Computed values

| formula | symmetry | case | lab value | functional | remark | result |
|---|---|---|---|---|---|---|
| As₂GaIn₄N₃ | R3m | under an applied pressure of 10 GPa | - | PBE | doubtful: the cell's symmetry or starting geometry may have kept it from a lower structure | cell length a 3.621 Å; cell length c 47.23 Å; mass density 6.694 g/cm³; average nearest-neighbor distance ⟨dNN⟩ 2.208 Å; minimum first-shell coordination distance d_min of In 2.118 Å; first-shell In bond distance (max.) 2.515 Å |
| Pd2Zn | Cmcm | at 8 GPa | - | PBEsol | - | cell length a 3.599 Å; lattice constant b 11.43 Å; cell length c 3.952 Å; mass density 11.37 g/cm³; average nearest-neighbor distance ⟨dNN⟩ 2.575 Å |
| AlAu₃EuGe₆ | R3̄c | - | - | PBE+U | - | cell length a 8.643 Å; cell length c 20.94 Å |
| Ba₂F₁₂Mn₂V | P1̄ | - | - | PBE+U | - | cell length a 5.659 Å; lattice constant b 6.973 Å; cell length c 7.756 Å |
| TiB | Pnma | -0.8% biaxial strain in the (001) plane | TiB (Pnma): a = 6.14, c = 4.57 Å (polycrystal, Debye-Scherrer X-ray powder diffraction, on the paper's own axes); unstrained TiB (Pnma): density 4.5 g/cm³ | PBEsol | - | cell length a 6.012 Å; lattice constant b 3.010 Å; cell length c 4.543 Å; mass density 4.741 g/cm³; average nearest-neighbor distance ⟨dNN⟩ 2.055 Å; minimum first-shell coordination distance d_min of Ti 2.318 Å |
| Cr₃MnSe₄ | P2/m | +1.2% [100] uniaxial strain | - | PBEsol | - | cell length a 5.966 Å; lattice constant b 3.573 Å; cell length c 6.195 Å; mass density 6.625 g/cm³; average nearest-neighbor distance ⟨dNN⟩ 2.530 Å; minimum first-shell coordination distance d_min of Se 2.509 Å |
| ordered Hg₀.₅Zn₀.₅S | P3m1 | -2% [112̄0] uniaxial strain | - | PBE | - | cell length a 4.029 Å; cell length c 20.16 Å; mass density 5.888 g/cm³; average nearest-neighbor distance ⟨dNN⟩ 2.437 Å; minimum first-shell coordination distance d_min of S 2.346 Å; first-shell S bond distance (max.) 2.560 Å |
| MgAg2In | Fm-3m | - | - | PBE | - | cell length a 6.770 Å; mass density 7.598 g/cm³; average nearest-neighbor distance ⟨dNN⟩ 2.931 Å; minimum first-shell coordination distance d_min of Ag 2.931 Å; first-shell Ag bond distance (max.) 2.931 Å |
| GeNiPtSi | Pmn2₁ | +3% [010] uniaxial strain | - | LDA | - | cell length a 3.412 Å; lattice constant b 5.649 Å; cell length c 5.785 Å; mass density 10.56 g/cm³; average nearest-neighbor distance ⟨dNN⟩ 2.382 Å; minimum first-shell coordination distance d_min of Si 2.335 Å |
| MoNb | Cmmm | under an applied pressure of 4 GPa | - | PBE | - | cell length a 3.209 Å; lattice constant b 4.564 Å; cell length c 4.503 Å; mass density 9.510 g/cm³; average nearest-neighbor distance ⟨dNN⟩ 2.765 Å; minimum first-shell coordination distance d_min of Nb 2.765 Å |
| CdHgSTe | P3m1 | -0.75% [112̄0] uniaxial strain | - | PBEsol | - | cell length a 4.369 Å; cell length c 7.184 Å; mass density 6.648 g/cm³; average nearest-neighbor distance ⟨dNN⟩ 2.612 Å; minimum first-shell coordination distance d_min of S 2.542 Å; first-shell S bond distance (max.) 2.606 Å |
| 14H-SiC | P3m1 | - | a = 3.08, c = 35.277 Å (diffraction); SiC (moissanite, hexagonal, Z = 6, P63mc): density 3.218 g/cm³ | PBEsol | - | cell length a 3.085 Å; cell length c 35.31 Å; mass density 3.204 g/cm³; average nearest-neighbor distance ⟨dNN⟩ 1.889 Å; minimum first-shell coordination distance d_min of C 1.888 Å; first-shell C bond distance (max.) 1.897 Å |
| Al₅Ti₂W | Pmm2 | under biaxial strain of -2% in the (001) plane | - | PBEsol | - | cell length a 3.757 Å; lattice constant b 3.968 Å; cell length c 8.085 Å; mass density 5.710 g/cm³; average nearest-neighbor distance ⟨dNN⟩ 2.694 Å; minimum first-shell coordination distance d_min of Al 2.661 Å |
| AlB₃N₄ | Imm2 | under an applied pressure of 3 GPa | - | rVV10 | - | cell length a 2.643 Å; lattice constant b 12.32 Å; cell length c 4.711 Å; mass density 2.499 g/cm³; average nearest-neighbor distance ⟨dNN⟩ 1.501 Å |
| Mo₂Se₈TaW | Pmm2 | under biaxial strain of +1.5% in the (010) plane | - | r2SCAN+D3(BJ) | - | cell length a 3.392 Å; lattice constant b 12.85 Å; cell length c 5.877 Å; mass density 7.706 g/cm³; average nearest-neighbor distance ⟨dNN⟩ 2.548 Å; minimum first-shell coordination distance d_min of W 2.542 Å |
| SiTh | P6₃/mmc | -3% [0001] uniaxial strain | unstrained SiTh (Pnma): density 8.962 g/cm³ (X-ray) | PBEsol | - | cell length a 5.052 Å; cell length c 5.767 Å; mass density 6.776 g/cm³; average nearest-neighbor distance ⟨dNN⟩ 2.884 Å; minimum first-shell coordination distance d_min of Th 2.884 Å; first-shell Th bond distance (max.) 2.917 Å |